orthorhombic Ti2NbCo3 (Amm2); GGA-PBEsol; atomic volume 13.3 Å³ per atom
tetragonal FeCo2Al4 (I4/mmm); r²SCAN (remark: doubtful); atomic volume 13.0 Å³ per atom
trigonal Cs2LiVI6 (P-3m1), under uniaxial strain of +2% in the [0001] direction; r²SCAN; atomic volume 40.9 Å³ per atom
tetragonal ordered AlP0.2Sb0.8 (I-4), P = 4.5 GPa; r²SCAN; atomic volume 25.7 Å³ per atom
tetragonal VMnAl2 (P4/mmm); GGA-PBEsol; atomic volume 13.3 Å³ per atom
cubic perovskite LiTaO3; PET-OMat-S (machine-learned potential); atomic volume 12.4 Å³ per atom; vs observed: LiTaO3 (R3c): volume 10.56 Å³/atom (diffraction)
hexagonal V3ZnN2 (P6_3/mmc); GGA-PBEsol; atomic volume 10.4 Å³ per atom
HgZn5S5Se (P3m1), -2.4% uniaxial strain along [0001]; PET-MAD-S 1.6 (machine-learned potential); atomic volume 20.9 Å³ per atom
hexagonal Cr4Al23 (P6_3/mmc); SevenNet-0 (machine-learned potential); atomic volume 15.7 Å³ per atom
Mg3N2 (R-3c); PET-OMat-S (machine-learned potential); atomic volume 12.3 Å³ per atom
orthorhombic CuAgGa4As2Te4 (C222), P = 4 GPa; GGA-PBEsol; atomic volume 24.8 Å³ per atom
rhombohedral AuAg (R-3m); r²SCAN; atomic volume 17.4 Å³ per atom
orthorhombic TiAl2 (Pmmn), (001) biaxial strain, ε = -1.5%; PET-OMAD-S (machine-learned potential); atomic volume 15.9 Å³ per atom; vs observed: unstrained TiAl2 (Cmmm): volume 16.09 Å³/atom (diffraction)
orthorhombic CrPt (Pmma); TM (remark: not the ground state; doubtful); atomic volume 13.1 Å³ per atom
orthorhombic Hf2TiO5 (Cmc2_1), P = 4 GPa; HSE; atomic volume 13.4 Å³ per atom
tetragonal Ba4SnBr10 (I4/m); GGA-PBEsol; atomic volume 35.3 Å³ per atom
NbTaSi3C5 (P3m1); r²SCAN; atomic volume 11.9 Å³ per atom
orthorhombic ordered Hg0.75Zn0.25Te (Amm2); Stillinger-Weber (force field); atomic volume 32.3 Å³ per atom
trigonal Nb4Al2BC (P312); MACE-MPA-0 (machine-learned potential); atomic volume 15.1 Å³ per atom
hexagonal CaInSn (P6_3/mmc), P = 1.5 GPa; r2SCAN+SOC; atomic volume 26.0 Å³ per atom
ZnBi2Te (R3m); PBEsol+D3; atomic volume 31.9 Å³ per atom
hexagonal-diamond Ge (P63/mmc); PET-MAD-S 1.6 (machine-learned potential); atomic volume 23.0 Å³ per atom; vs observed: Ge (Fd-3m): volume 22.64 Å³/atom (298 K, diffraction)
hexagonal Hf5Ga3 (P6_3/mcm), (0001) biaxial strain, ε = +1.6%; r²SCAN; atomic volume 19.8 Å³ per atom; vs observed: unstrained Hf5Ga3 (P63/mcm): volume 19.48 Å³/atom (diffraction)
1T-HfTe2 (P-3m1); r2SCAN+D3(BJ); atomic volume 30.7 Å³ per atom